Sn5(BF4)F9 (P21/c): calculated and measured properties

Volume: calculated: r²SCAN+rVV10 16.07 Å³/atom | lab: 16.84 Å³/atom (diffraction)